Simulation summary

WC predicts that Cu2ZnZrS4 [I-42m] (-2.25% uniaxial strain along [001]) has a calculated band gap of 1.08 eV.
GGA-PBE gives NiFe [P4mm] (started as P4mm) a calculated band gap of 0.00 eV.
r2SCAN meta-GGA gives orthorhombic AZTS [Pmn2_1] a mean electron effective mass of 0.15 electron masses.
GGA-PBE predicts that monoclinic MgAu2SnSe4 [C2/m] has a density of states within about 0.2 eV of the Fermi level of 0.360 states/eV per atom.
GGA-PBEsol gives cubic rhenium(VI) oxide (pressure: 10 GPa) a calculated band gap of 0.00 eV. Experimentally, ReO3 (Pm-3m) at ambient pressure has a band gap of 0 eV (metallic, no gap).
GGA-PBE predicts that rhombohedral CaAl2ZrO6 [R32] has a mean electron effective mass of 1.53 electron masses.
GGA-PBE predicts that monoclinic Ti3NbO8 [P2/m] (+3% (100) biaxial strain) has a longest distance from O to its first shell of neighbours of 2.125 Å and a strain normal to the (100) plane of -3.489 %.
PBEsol+D3(BJ) predicts that cubic In2CO [Fd-3m] (remark: doubtful: it includes the strain energy of another functional's geometry) has a formation energy of 0.02 eV per atom.
r2SCAN+rVV10 gives α-cobaltous sulfate (ferromagnetic order) a largest spin moment on one atom of 2.731 μB. Measurements on CoSO4 (α, Cmcm) find an ordered moment of 3.3 μB (for Co, 4.2 K).
r2SCAN meta-GGA gives chalcopyrite zinc germanium diarsenide a volume of 22.5 Å³ per atom. In experiments on it, the volume is 22.40 Å³/atom (diffraction).
SevenNet-l3i5 (machine-learned potential) gives trigonal IrCo2 [P-3m1] a volume of 12.4 Å³ per atom.
PBE+D3(BJ) gives rhombohedral Sc3SbTe6 [R3m] a density of 5.810 g/cm³, a mean distance to the nearest neighbour of 2.889 Å, a lattice constant a of 4.108 Å, a lattice constant c of 59.98 Å and a mean distance from the Sc site to its 6 nearest neighbours of 2.921 Å.
PBE0 predicts that tetragonal hafnium zirconate [P-4m2] (-0.5% (110) biaxial strain) has a calculated band gap of 6.67 eV.
PET-MAD-S 1.6 (machine-learned potential) predicts that rhombohedral Na3LiI4 [R-3m] has an elastic constant C44 of 13.05 GPa.
rev-vdW-DF2 predicts that a sheet of GeYSbSe4 (using the GeBiSbSe4 cell parameters) has an electron affinity of 4.90 eV.
GFN1-xTB (tight binding) predicts that tetragonal Ge3C [P-4m2] (-1% uniaxial deformation along [100]) has a density of states within about 0.2 eV of the Fermi level of 0.067 states/eV per atom, an energy relative to the unstrained cell of 0.766 meV/atom and a uniaxial stress, positive in tension of -1.310 GPa.
LAK predicts that MgO [Fm-3m] (+1.5% biaxial strain in the (111) plane) has an energy relative to the unstrained cell of 4.693 meV/atom and a mean in-plane stress, positive in tension of 6.086 GPa.
GGA-PBEsol predicts that trigonal MgCd2O3 [P-3m1] (-1% (0001) biaxial strain) has an energy relative to the unstrained cell of 1.882 meV/atom and a mean in-plane stress, positive in tension of -2.439 GPa.
GGA-PBEsol gives Hf2N2O [C2/c] (-1% biaxial strain in the (001) plane) a calculated smallest direct gap of 2.044 eV.
GGA-PBEsol gives Mg2Si [Fm-3m] a bulk modulus of 56 GPa. As measured, it has a bulk modulus of 55 GPa.
GGA-PBE predicts that rhombohedral LuAl3O6 [R3] (-0.8% uniaxial deformation along [1-100]) has a mean transverse strain of 0.243 %.
PET-MAD-S 1.6 (machine-learned potential) gives orthorhombic ZnSnPAs [I2_12_12_1] a formation energy of -0.27 eV per atom.
r2SCAN meta-GGA gives triclinic Al2Ga4P3As3 [P1] (-1% uniaxial deformation along [010]) an energy relative to the unstrained cell of 0.863 meV/atom and a uniaxial stress, positive in tension of -1.301 GPa.
GGA-PBEsol gives rhombohedral ScInO3 [R32] (pressure: 8 GPa) a lattice constant a of 5.351 Å, a lattice constant c of 14.17 Å, a density of 5.892 g/cm³, a mean distance to the nearest neighbour of 2.067 Å and a mean distance from the In site to its 6 nearest neighbours of 2.167 Å.